DFT results

ordered Hg0.8Cd0.2Se0.4Te0.6 (Imm2, #44), (010) in-plane biaxial strain of +0.5% | r2SCAN | lattice constant a: 4.576 Å | lattice parameter b: 4.533 Å | lattice parameter c: 31.91 Å | density: 7.303 g cm⁻³ | average nearest-neighbor distance ⟨dNN⟩: 2.767 Å | shortest Hg–X distance (X in the first shell): 2.703 Å
CdI2-type SiS2 (P-3m1, #164) | r2SCAN+D3(BJ) | lattice constant a: 3.272 Å | lattice parameter c: 5.837 Å | density: 2.829 g cm⁻³ | average nearest-neighbor distance ⟨dNN⟩: 2.299 Å | shortest S–X distance (X in the first shell): 2.299 Å | maximum distance from S to its first-shell neighbors: 2.299 Å; vs experiment: SiS2 (Ibam): density 2 g/cm³
Na2 O2 Zn1 (I4/mmm, #139) | r2SCAN | lattice constant a: 3.359 Å | lattice parameter c: 12.49 Å | density: 3.379 g cm⁻³ | average nearest-neighbor distance ⟨dNN⟩: 1.982 Å
Ba1 Mg2 Si2 (I4/mmm, #139) | r2SCAN | lattice constant a: 4.654 Å | lattice parameter c: 11.01 Å | density: 3.372 g cm⁻³ | average nearest-neighbor distance ⟨dNN⟩: 2.802 Å; vs experiment: a = 4.65, c = 11.09 Å (ThCr2Si2 type)
ordered In0.125Ga0.875Se0.75S0.25 (P3m1, #156) | r2SCAN+D3(BJ) | lattice constant a: 3.742 Å | lattice parameter c: 32.12 Å | density: 4.863 g cm⁻³ | average nearest-neighbor distance ⟨dNN⟩: 2.445 Å | shortest Ga–X distance (X in the first shell): 2.376 Å | maximum distance from Ga to its first-shell neighbors: 2.606 Å
Cl1 Si2 (R-3m, #166) | r2SCAN+rVV10 | lattice constant a: 3.850 Å | lattice parameter c: 32.42 Å | density: 2.193 g cm⁻³ | average nearest-neighbor distance ⟨dNN⟩: 2.157 Å
Al1 S1 Si1 (C2/m, #12) | r2SCAN+rVV10 | lattice constant a: 6.404 Å | lattice parameter b: 3.701 Å | lattice parameter c: 11.06 Å | density: 2.250 g cm⁻³ | average nearest-neighbor distance ⟨dNN⟩: 2.328 Å | mean S–neighbor distance (3 nearest neighbors): 2.342 Å
P1 Si1 (C2/m, #12), under uniaxial strain of +3% in the [010] direction | r2SCAN+D3(BJ) | lattice constant a: 15.40 Å | lattice parameter b: 3.623 Å | lattice parameter c: 9.271 Å | density: 2.378 g cm⁻³ | average nearest-neighbor distance ⟨dNN⟩: 2.264 Å | shortest P–X distance (X in the first shell): 2.252 Å; vs experiment: unstrained P1 Si1 (Cmc21): density 2.4 g/cm³ (powder)
Sr2SnO2SeS (Cm), -1% biaxial strain in the (100) plane | r2SCAN | lattice constant a: 12.21 Å | lattice parameter b: 3.852 Å | lattice parameter c: 7.100 Å | density: 5.056 g cm⁻³ | average nearest-neighbor distance ⟨dNN⟩: 2.315 Å | shortest Sn–X distance (X in the first shell): 1.985 Å
ordered Rb0.5K0.5LiSe (P4mm, #99), (110) in-plane biaxial strain of -1.5% | r2SCAN | lattice constant a: 4.534 Å | lattice parameter c: 7.292 Å | density: 3.283 g cm⁻³ | average nearest-neighbor distance ⟨dNN⟩: 2.876 Å | shortest Rb–X distance (X in the first shell): 3.382 Å | maximum distance from Rb to its first-shell neighbors: 3.446 Å
Sc2InN3 (P-3m1) | r2SCAN | lattice constant a: 3.240 Å | lattice parameter c: 7.838 Å | density: 5.752 g cm⁻³ | average nearest-neighbor distance ⟨dNN⟩: 2.266 Å | shortest In–X distance (X in the first shell): 2.318 Å | maximum distance from In to its first-shell neighbors: 2.318 Å
Au1 Lu1 O1 S1 (Cmme, #67) | r2SCAN | lattice constant a: 5.471 Å | lattice parameter b: 5.500 Å | lattice parameter c: 9.068 Å | density: 10.23 g cm⁻³ | average nearest-neighbor distance ⟨dNN⟩: 2.313 Å
Ga1 In2 Zr1 (I4/mmm, #139), external pressure of 1.5 GPa | r2SCAN | lattice constant a: 4.087 Å | lattice parameter c: 9.727 Å | density: 7.985 g cm⁻³ | average nearest-neighbor distance ⟨dNN⟩: 2.890 Å | shortest Ga–X distance (X in the first shell): 2.890 Å | maximum distance from Ga to its first-shell neighbors: 3.176 Å
MnRuRhGe (F-43m) | PBEsol | lattice constant a: 5.960 Å | density: 10.40 g cm⁻³ | average nearest-neighbor distance ⟨dNN⟩: 2.581 Å
β-KrF2 (P42/mnm), at 1.5 GPa | r2SCAN+rVV10 | lattice constant a: 4.395 Å | lattice parameter c: 5.564 Å | density: 3.764 g cm⁻³ | average nearest-neighbor distance ⟨dNN⟩: 1.894 Å | shortest Kr–X distance (X in the first shell): 1.894 Å | maximum distance from Kr to its first-shell neighbors: 1.894 Å; vs experiment: KrF2 (P42/mnm) at ambient pressure: a = 4.585, c = 5.827 Å (193 K); KrF2 (solid) at ambient pressure: density 3.24 g/cm³
CeSnO4 (P4/mmm), -4.5% biaxial strain in the (001) plane | HSE06 | lattice constant a: 3.537 Å | lattice parameter c: 5.381 Å | density: 7.962 g cm⁻³ | average nearest-neighbor distance ⟨dNN⟩: 2.186 Å | shortest Ce–X distance (X in the first shell): 2.279 Å | maximum distance from Ce to its first-shell neighbors: 2.279 Å
Pd1 Ta3 (Pm-3n, #223) | r2SCAN | lattice constant a: 5.165 Å | density: 15.65 g cm⁻³ | average nearest-neighbor distance ⟨dNN⟩: 2.659 Å
Al2 Cs2 P2 S1 (C2/m, #12) | r2SCAN | lattice constant a: 13.10 Å | lattice parameter b: 3.976 Å | lattice parameter c: 8.762 Å | density: 3.508 g cm⁻³ | average nearest-neighbor distance ⟨dNN⟩: 2.638 Å | conventional unit cell angle β: 120.9 °
Ca1 Ir2 Zr2 (I4/mmm, #139), (001) in-plane biaxial strain of -3% | r2SCAN | lattice constant a: 4.374 Å | lattice parameter c: 11.36 Å | density: 9.275 g cm⁻³ | average nearest-neighbor distance ⟨dNN⟩: 2.776 Å | shortest Ca–X distance (X in the first shell): 3.352 Å | maximum distance from Ca to its first-shell neighbors: 3.584 Å
rock-salt BaO, external pressure of 1 GPa | r2SCAN | lattice constant a: 5.519 Å | density: 6.059 g cm⁻³ | average nearest-neighbor distance ⟨dNN⟩: 2.759 Å | shortest O–X distance (X in the first shell): 2.759 Å | maximum distance from O to its first-shell neighbors: 2.759 Å | (V − V0)/V0: -1.273 %; vs experiment: BaO (Fm-3m) at ambient pressure: a = 5.52 Å; BaO (rock salt, Fm-3m) at ambient pressure: density 5.992 g/cm³ (298 K, X-ray density)
Nb2 Pd1 (Fmmm, #69), (100) in-plane biaxial strain of +0.5% | r2SCAN | lattice constant a: 3.567 Å | lattice parameter b: 4.320 Å | lattice parameter c: 13.11 Å | density: 9.610 g cm⁻³ | average nearest-neighbor distance ⟨dNN⟩: 2.783 Å | shortest Nb–X distance (X in the first shell): 2.783 Å
Mg4SeTe3 (I-42m), -0.8% biaxial strain in the (001) plane | r2SCAN | lattice constant a: 6.288 Å | lattice parameter c: 12.78 Å | density: 3.675 g cm⁻³ | average nearest-neighbor distance ⟨dNN⟩: 2.669 Å | shortest Mg–X distance (X in the first shell): 2.599 Å | maximum distance from Mg to its first-shell neighbors: 2.799 Å
BN (F-43m), -1.5% uniaxial strain along [111] | r2SCAN | lattice constant a: 3.598 Å | density: 3.539 g cm⁻³ | average nearest-neighbor distance ⟨dNN⟩: 1.543 Å | shortest N–X distance (X in the first shell): 1.543 Å | maximum distance from N to its first-shell neighbors: 1.563 Å | average transverse strain: 0.117 %; vs experiment: unstrained BN (cubic, F-43m): density 3.48 g/cm³ (theoretical full density); unstrained BN (zincblende, F-43m): a = 3.62 Å (298 K)
As2 Cd1 Sn1 (P-4m2, #115), (001) in-plane biaxial strain of -1.2% | r2SCAN | lattice constant a: 4.227 Å | lattice parameter c: 6.280 Å | density: 5.638 g cm⁻³ | average nearest-neighbor distance ⟨dNN⟩: 2.632 Å | shortest Sn–X distance (X in the first shell): 2.634 Å | maximum distance from Sn to its first-shell neighbors: 2.634 Å; vs experiment: unstrained As2 Cd1 Sn1 (chalcopyrite, I-42d): density 5.72 g/cm³
ordered Ga0.4Al0.6P (I-4m2, #119), external pressure of 3 GPa | PBEsol | lattice constant a: 3.819 Å | lattice parameter c: 26.98 Å | density: 3.167 g cm⁻³ | average nearest-neighbor distance ⟨dNN⟩: 2.337 Å | mean distance d_avg of the 4 nearest atoms from the Ga site: 2.334 Å
O6 Pd2 Zr1 (P-31m, #162), under uniaxial strain of -1% in the [1-100] direction | r2SCAN | lattice constant a: 5.057 Å | lattice parameter c: 4.556 Å | density: 6.545 g cm⁻³ | average nearest-neighbor distance ⟨dNN⟩: 1.999 Å | shortest Pd–X distance (X in the first shell): 1.985 Å | maximum distance from Pd to its first-shell neighbors: 1.988 Å
ordered Cd0.8Hg0.2Se (R3m, #160), external pressure of 4 GPa | HSE06 | lattice constant a: 4.254 Å | lattice parameter c: 52.03 Å | density: 6.385 g cm⁻³ | average nearest-neighbor distance ⟨dNN⟩: 2.602 Å | shortest Cd–X distance (X in the first shell): 2.600 Å | maximum distance from Cd to its first-shell neighbors: 2.604 Å
wurtzite InSb (P63mc, #186) | r2SCAN | lattice constant a: 4.624 Å | lattice parameter c: 7.610 Å | density: 5.574 g cm⁻³ | average nearest-neighbor distance ⟨dNN⟩: 2.837 Å | shortest In–X distance (X in the first shell): 2.837 Å | maximum distance from In to its first-shell neighbors: 2.847 Å; vs experiment: InSb (P63mc): a = 4.571, c = 7.522 Å (nanostructure, X-ray diffraction); InSb (cubic -43m, F-43m): density 5770 kg/m³
Lu3 Sb2 Te2 Y1 (Cm, #8) | r2SCAN | lattice constant a: 14.30 Å | lattice parameter b: 4.307 Å | lattice parameter c: 7.454 Å | density: 8.173 g cm⁻³ | average nearest-neighbor distance ⟨dNN⟩: 3.009 Å | conventional unit cell angle β: 99.98 °
Cd4 Hg2 S1 Se5 (P3m1, #156) | r2SCAN | lattice constant a: 4.320 Å | lattice parameter c: 21.16 Å | density: 6.204 g cm⁻³ | average nearest-neighbor distance ⟨dNN⟩: 2.636 Å
MoAs2 (C2/m), +0.8% biaxial strain in the (001) plane | r2SCAN | lattice constant a: 9.142 Å | lattice parameter b: 3.353 Å | lattice parameter c: 7.719 Å | density: 7.936 g cm⁻³ | average nearest-neighbor distance ⟨dNN⟩: 2.558 Å | shortest As–X distance (X in the first shell): 2.459 Å; vs experiment: MoAs2 (monoclinic OsGe2-type, C2/m): a = 9.062, b = 3.296, c = 7.715 Å (C12/m1 setting, powder XRD, on the paper's own axes)
Ba1 Ir1 O6 Pd1 (P312, #149) | r2SCAN | lattice constant a: 5.228 Å | lattice parameter c: 5.764 Å | density: 6.473 g cm⁻³ | average nearest-neighbor distance ⟨dNN⟩: 2.021 Å | shortest Pd–X distance (X in the first shell): 1.998 Å | maximum distance from Pd to its first-shell neighbors: 1.998 Å